tetragonal Ti₅Be₃ (space group #123), (110) face by r2SCAN => surface energy 2.33 J/m²
half-Heusler ThNiSn by r2SCAN => volume 23.5 Å³ per atom [measured: volume = 23.31 Å³/atom (diffraction)]
orthorhombic NbWB₃ (space group #63) by r2SCAN => bulk modulus 323 GPa
triclinic KC₃O₅N₄H (space group #2) by r2SCAN+rVV10 => volume 11.8 Å³ per atom [measured: volume = 12.18 Å³/atom (173 K, diffraction)]